Computed values

According to PET-OMat-S (machine-learned potential), SrCo2As2 (space group I4/mmm) has a volume of 18 A^3/atom.

At the HSE06 level, Zn4Hg2SeSTe4 (space group #5) (in the Cd4Hg2SeSTe4 lattice) shows a calculated Eg of 0.7 eV.

According to revPBE, Mo3Ru3P2 (space group #6) has a mean density of states in a window of roughly ±0.2 eV centred on EF of 0.728 states/eV per atom.

At the r²SCAN+rVV10 level, Fe2W (space group P63/mmc) shows a calculated Eg of 0.0 eV.

At the HSEsol level, Sc2AlGaO6 (space group #8) shows a calculated Eg of 5.6 eV.

At the LDA+SOC level, LiAgCl2 (space group #123) shows a harmonic average of the effective mass of holes over crystal directions of 0.585 m0.

At the PET-MAD-S 1.6 (machine-learned potential) level, HfZrTi2O8 (space group C222) (-3% uniaxial strain along [010]) shows a strain energy of 4.756 meV per atom and a uniaxial tensile stress (negative in compression) of -3.940 GPa.

At the PBE level, CaCd2P2 (space group #164) shows a volume of 23 A^3/atom. Measurements on it find a volume of 22.28 Å³/atom (diffraction).

According to LDA, CsRbGe2Br6 (space group #6) has an effective mass of electrons of 0.53 m0.

At the r2SCAN level, Pb3ZrTi2O9 (space group Pmm2) (-1% biaxial strain in the (001) plane) shows a longest O–neighbour distance in the first coordination sphere of 2.111 Å.

According to PBEsol, RuCoAl2 (space group #123) (at 6 GPa) (remark: without LO-TO splitting) has a maximum zone-center phonon frequency (no LO-TO splitting) of 405 cm⁻¹.

At the PBE+D3(BJ) level, CuInCl4 (space group #10) (remark: without LO-TO splitting) shows a maximum zone-center phonon frequency (no LO-TO splitting) of 281 cm⁻¹.